KC3O4N3 (C2/m): calculated and measured properties

Volume
- measured: 12.27 Å³/atom (93 K, diffraction)
- calculated, r2SCAN+rVV10: 11.89 Å³/atom
- calculated, r²SCAN: 12.59 Å³/atom